At the r2SCAN+rVV10 level, NbWCo6 (#187) (-2.4% biaxial strain in the (0001) plane) shows an average DOS within approximately ±0.2 eV of the Fermi level of 0.877 states/eV per atom. According to PBE, Ge5Si (#156) (at 1.5 GPa) (remark: without LO-TO splitting) has an ω_max(Γ) of 388 cm⁻¹. At the PBE+D3(BJ) level, AsPN2Cl4 (#8) (+4.5% uniaxial strain along [010]) (remark: doubtful) shows an effective mass of electrons of 3.42 m₀. According to PBEsol, LaAgO2 (#166) has a minimum optical phonon frequency ω_min at the Γ point (imaginary modes negative) of 87.03 cm⁻¹. According to MACE-MPA-0 (machine-learned potential), WAl2B2 (Imm2) (remark: without LO-TO splitting) has an ω_max(Γ) of 707 cm⁻¹. According to SevenNet-l3i5 (machine-learned potential), ScGa2AlO6 (Cm) has a minimum optical phonon frequency ω_min at the Γ point (imaginary modes negative) of 105.3 cm⁻¹. According to PBEsol, ordered Cd0.5Zn0.5S (#156) (-3.6% uniaxial strain along [0001], other dimensions held) has an ε_s of 9.0. At the bond-order (force field) level, CdZnTe2 (P-4m2) shows a minimum optical phonon frequency ω_min at the Γ point (imaginary modes negative) of 89.47 cm⁻¹. When unstrained AlN (zinc blende, F-43m) is measured, the band gap is 5.34 eV (indirect). According to r²SCAN, zinc-blende aluminum nitride (+2% biaxial strain in the (111) plane, other dimensions held) has a calculated energy gap of 3.80 eV. At the r²SCAN level, Cr3Sn2O9 (#9) shows a net magnetization of 0.29 Bohr magnetons per atom. According to PET-OMat-S (machine-learned potential), Sr3Ni2O5 (#71) (+2.4% biaxial strain in the (100) plane, other dimensions held) has a strain energy of 11.55 meV atom⁻¹ and a mean biaxial stress (tension positive) of 5.151 GPa. At the PBE+U level, LiMn3Co4O12 (#204) shows an atomic volume of 9.6 A^3/atom. At the LDA level, Pt3Pd4NiSi8 (#6) (-1.5% uniaxial strain along [100]) shows a calculated energy gap of 0.00 eV. According to rev-vdW-DF2, TiMoN2 (#174) has an average DOS within approximately ±0.4 eV of the Fermi level of 0.182 states/eV per atom. When Ti2N (P42/mnm) is measured, a = 4.94, c = 3.03 Å (ε, tetragonal) and the density is 4.913 g/cm³ (X-ray density). At the PBE level, epsilon-Ti2N (P42/mnm) shows a lattice parameter along the a axis of 4.953 Å, a c lattice constant of 3.033 Å, a density of 4.898 g/cm^3, a mean nearest-neighbor separation of 2.079 Å, a d_min(Ti–first shell) of 2.079 Å and a longest Ti bond length in the first coordination shell of 2.080 Å. Experimentally, BN (hexagonal (layered), P63/mmc) has a smallest direct gap of 6.42 eV (film, 300 K, photocurrent excitation spectroscopy). At the PBE+D2 level, h-boron nitride (#194) shows a calculated minimum direct energy gap of 3.566 eV. According to LDA, a nanosheet of silicon ditelluride (SiTe2) (remark: doubtful) has a WF of 4.97 eV. At the PBEsol level, CuPt-ordered GaAs0.5Sb0.5 (-2.25% biaxial strain in the (0001) plane, other dimensions held) shows an average DOS within approximately ±0.2 eV of the Fermi level of 0.022 states/eV per atom, a strain energy of 12.95 meV atom⁻¹ and a mean biaxial stress (tension positive) of -3.645 GPa. In the lab, SnO2 (tetragonal, P42/mnm) shows a formation enthalpy of -580.7 kJ/mol (298 K). At the PBE+D3 level, stannic oxide (SnO2) (#180) shows a heat of formation of -1.04 eV atom⁻¹. When SrCd (Pm-3m) is measured, the volume is 32.07 Å³/atom (diffraction). According to PBEsol, SrCd (Pm-3m) has an atomic volume of 31.5 A^3/atom. According to HSE06, BaTiO2S (#6) (-1.6% uniaxial strain along [010]) has a calculated energy gap of 2.77 eV. According to HSE06@PBE, HfGeSi2O8 (#6) has a calculated energy gap of 3.92 eV. At the PET-MAD-S 1.6 (machine-learned potential) level, TlAlAs2 (P4/mmm) shows a Hill shear modulus of 9.58 GPa, a Hill-averaged Young's modulus of 26.95 GPa, a c11 of 86.34 GPa, a c12 of 40.33 GPa, a c13 of 33.58 GPa and a c33 of 58.69 GPa. At the PBEsol level, a nanosheet of ordered W0.5Mo0.5Se2 (+1% biaxial strain in its plane) (remark: without LO-TO splitting) shows an ω_max(Γ) of 340 cm⁻¹. According to LDA, SnWTe4 (P-6m2) has an average DOS within approximately ±0.2 eV of the Fermi level of 0.390 states/eV per atom. At the vdW-DF-C09 level, MgCd2ZnTe4 (#8) shows an atomic volume of 32.9 A^3/atom. Experiment gives unstrained LiTaO3 (R3c) a volume of 10.56 Å³/atom (diffraction). At the PBE level, ferroelectric lithium tantalate (#161) (+1.6% uniaxial strain along [0001]) shows an atomic volume of 10.9 A^3/atom. According to rigid-ion Morse (force field), cubic BaSnO3 (Pm-3m) (-2.4% biaxial strain in the (110) plane) has a minimum optical phonon frequency ω_min at the Γ point (imaginary modes negative) of 138.3 cm⁻¹. According to vdW-DF-C09, ScNb2AsS4 (P-3m1) (remark: doubtful) has an average DOS within approximately ±0.2 eV of the Fermi level of 0.257 states/eV per atom. At the PBE level, CdMnO2 (#166) (+2.25% biaxial strain in the (0001) plane, other dimensions held) (remark: not the ground state) shows a largest atomic spin magnetic moment of 4.423 μ_B, a strain energy of 11.22 meV atom⁻¹, a mean biaxial stress (tension positive) of 6.376 GPa and an avg. Fermi velocity v_F of 2.360 10⁵ m/s. According to HSE06@PBE, Li2HfWO6 (#146) has a calculated minimum direct energy gap of 4.941 eV. According to PBE, BaSrF2Cl2 (#74) (-0.5% uniaxial strain along [010]) has an atomic volume of 22.2 A^3/atom.